DFT results

formula; space group; case; functional; result; measured
elpasolite K2NaCrF6; -; -; BLYP; net magnetic moment 0.30 μB/atom; -
tetragonal TaN (tantalum mononitride); I41md; under biaxial strain of +2% in the (001) plane; DFT (PBEsol); volume 11.0 Å³/atom; unstrained TaN (P6/mmm): volume 11.31 Å³/atom (diffraction)